MnCo2In (Fm-3m, #225) by PET-OMat-S (machine-learned potential) -> formation energy 0.0 eV/atom
V5Pd (P4/mmm, #123), +1.6% (001) biaxial strain by CHGNet 0.3.0 (machine-learned potential) -> strain energy 3.395 meV/atom, mean in-plane stress (negative in compression) 2.352 GPa
Ti6CoCu (I4/mmm, #139) by GGA-PBEsol -> volume per atom 15 Å3/atom
VHfCN (R3m) by rev-vdW-DF2 -> density of states N(E) averaged over approximately E_F ± 0.2 eV 0.453 states/eV per atom, average Fermi velocity 3.950 10⁵ m/s
Fe4Co2PdNi (P4mm), at 4 GPa by r²SCAN -> density of states N(E) averaged over approximately E_F ± 0.2 eV 0.611 states/eV per atom, spin polarization ratio near the Fermi energy -60.11 %, largest atomic spin magnetic moment 3.086 μ_B
Co5PtCu (I4mm, #107), at the lattice parameters of Co5NiCu by GGA-PBEsol -> density of states N(E) averaged over approximately E_F ± 0.2 eV 0.962 states/eV per atom, spin polarization ratio near the Fermi energy -59.85 %, largest atomic spin magnetic moment 1.633 μ_B
C7H9NO2Se (P1, #1) by TASK -> theoretical energy band gap 4.9 eV
Ni3CuAl4 (Pmmm, #47) by AM05 -> density of states N(E) averaged over approximately E_F ± 0.2 eV 0.334 states/eV per atom
Sr5Mn5O13 (P4/m, #83) by GGA-PBEsol (remark: not the ground state) -> density of states N(E) averaged over approximately E_F ± 0.4 eV 0.116 states/eV per atom, spin polarization ratio near the Fermi energy 70.33 %, largest atomic spin magnetic moment 3.147 μ_B
ZrPt2Cu (I4/mmm, #139) by SevenNet-0 (machine-learned potential) -> G_VRH 37.45 GPa, polycrystalline Young's modulus (Hill) 105.8 GPa, stiffness matrix element C11 224.1 GPa, stiffness matrix element C12 197.8 GPa, stiffness matrix element C13 173.8 GPa, stiffness matrix element C33 287.7 GPa
Pt2AgCu3 (P4/mmm, #123) by HSE -> formation energy -0.1 eV/atom
ordered TiCuGe0.5Si0.5Sb (P-4m2, #115) by HSE -> formation energy -0.3 eV/atom
CZTS (Ama2, #40), uniaxial strain ∥ [100]: +2.4% by PBEsol+D3(BJ) -> volume per atom 19 Å3/atom; vs observed: unstrained Cu2ZnSnS4 (I-4): volume = 20.02 Å³/atom (293 K, diffraction)
C4H5Br3O3 (P-1, #2), at a pressure of 6 GPa by PBEsol+D3(BJ) -> electron effective mass 1.24 m0
NdSF (P4/nmm, #129) by HSE -> optical absorption threshold at 10 per micron 2.216 eV, optical reflectance for 589 nm light 28.87 %, n(589 nm) 3.318, extinction coefficient κ (λ = 589 nm) 0.117, n(193 nm) 2.554, extinction coefficient κ (λ = 193 nm) 0.407; vs observed: refractive index = 2.04 (at 589 nm, middle principal value)
ordered MnPd2Si0.5Ge0.5 (Amm2, #38), ↑↓↑↓ spin stacking of (010) planes by MS-B86bl -> net magnetization 0.0 μB per atom
Be2Hg2ZnTe5 (I-4m2, #119) by GGA-PBEsol (remark: without LO-TO splitting) -> highest-frequency Γ mode without LO–TO splitting 451 cm⁻¹
Ruddlesden-Popper barium orthostannate (I4/mmm, #139) by PET-OMAD-S (machine-learned potential) -> stiffness matrix element C44 39.42 GPa, Hill-averaged Poisson ratio 0.286, v_L (polycrystal) 5.098 km s⁻¹, polycrystalline transverse sound velocity 2.791 km s⁻¹, Debye temperature from elastic constants 365.6 K
Ta2Te9 (C2/c) by HSE06+D3(BJ) -> theoretical energy band gap 0.7 eV
Zr2MoGe2 (P4/mbm) by r²SCAN (remark: doubtful: the k-mesh, or the interpolation on it, may be too coarse) -> density of states N(E) averaged over approximately E_F ± 0.2 eV 0.244 states/eV per atom
Cd3Zn2STe4 (R3m) by r2SCAN+rVV10 -> formation energy -0.5 eV/atom
Ba2CoAgN (P4/mmm, #123) by LAK -> density of states N(E) averaged over approximately E_F ± 0.2 eV 0.444 states/eV per atom
HfNb3O8 (R-3m, #166) by r²SCAN -> density of states N(E) averaged over approximately E_F ± 0.4 eV 0.802 states/eV per atom
C10H6As4Se4 (Fmmm) by SCAN+rVV10 -> theoretical energy band gap 0.4 eV
Mn2Fe3Co2 (Cm, #8), +1.8% shear, axes [010] and [001] by r²SCAN -> net magnetization 2.7 μB per atom
copper metasilicate (Pmma, #51), -0.8% (001) biaxial strain by DFT-LDA (remark: not the ground state) -> largest atomic spin magnetic moment 0.638 μ_B
Hf2Sn (I4/mmm, #139), (001) in-plane biaxial strain of +3%, no out-of-plane cell relaxation by WC (remark: doubtful: the average over energy may be far from the value at the Fermi level itself, and can even change the other way) -> density of states N(E) averaged over approximately E_F ± 0.2 eV 0.536 states/eV per atom
CoPd2 (Pnma, #62) by GGA-PBEsol -> unit cell dimension a 5.337 Å, cell parameter along the b axis 3.758 Å, lattice constant c 8.000 Å, ρ_calc 11.25 g/cm^3, mean nearest-neighbour distance 2.568 Å
zinc metatitanate (I4/mcm, #140) by HSE -> ρ_calc 5.169 g/cm^3, mean nearest-neighbour distance 1.971 Å, unit cell dimension a 5.308 Å, lattice constant c 7.355 Å, average distance from the Zn site to its 8 nearest neighbors 2.438 Å; vs observed: ZnTiO3 (R-3): density = 5.16 g/cm³
UV2 (P6/mmm, #191) by HSE -> volume per atom 16 Å3/atom
Cr2TiW2N5 (P3m1, #156), P3m1 ordered phase, 5% dissimilar pairs by PET-OMat-S (machine-learned potential) -> G_VRH 112.9 GPa, polycrystalline Young's modulus (Hill) 290.8 GPa, stiffness matrix element C11 475.2 GPa, stiffness matrix element C12 116.6 GPa, stiffness matrix element C13 74.12 GPa, stiffness matrix element C33 582.9 GPa
CsCaSbCl6 (P312), -0.5% biaxial strain in the (0001) plane by MGGAC -> optical transition energy (median) 8.866 eV